{"compound": "MgHgSeTe", "space_group": "P3m1", "method": "SevenNet-0 (machine-learned potential)", "remark": "without LO-TO splitting", "highest zone-center phonon frequency [cm⁻¹]": 262}
{"compound": "LaCu2", "space_group": "P6/mmm", "method": "GGA-PBEsol", "lowest optical phonon at the zone centre (negative if imaginary) [cm⁻¹]": 122.3}
{"compound": "Ni2SSe", "space_group": "P-4m2", "method": "GGA-PBE", "density of states within about 0.4 eV of the Fermi level [states/eV per atom]": 1.046}
{"compound": "wurtzite boron phosphide", "space_group": "P63mc", "system": "P = 5 GPa", "method": "GFN1-xTB (tight binding)", "volume [Å³ per atom]": 11.6, "measured": "BP (F-43m) at ambient pressure: volume = 11.68 Å³/atom (diffraction)"}
{"compound": "Hf3CN2", "space_group": "P-3m1", "system": "ε_biax = -1.6% in the (0001) plane", "method": "GGA-PBE", "lattice constant a [Å]": 3.196, "lattice constant c [Å]": 8.022, "density [g/cm³]": 13.47, "mean distance to the nearest neighbour [Å]": 2.261, "shortest distance from N to its first shell of neighbours [Å]": 2.256, "longest distance from N to its first shell of neighbours [Å]": 2.315}
{"compound": "TiVHfS6", "system": "2D slab", "method": "revPBE", "density of states within about 0.2 eV of the Fermi level [states/eV per atom]": 0.436, "spin polarisation near the Fermi level [%]": 77.67, "largest spin moment on one atom [μB]": 0.903}
{"compound": "zirconium titanate", "space_group": "I-4m2", "system": "ε_biax = +2% in the (001) plane", "method": "GGA-PBE", "lowest optical phonon at the zone centre (negative if imaginary) [cm⁻¹]": -237.3, "mean electronic relative permittivity": 5.606}
{"compound": "FeCoPtNi", "space_group": "Pmmm", "method": "LDA", "density of states within about 0.2 eV of the Fermi level [states/eV per atom]": 0.802, "mean Fermi velocity [10⁵ m/s]": 3.369, "spin polarisation near the Fermi level [%]": -30.61, "largest spin moment on one atom [μB]": 2.747}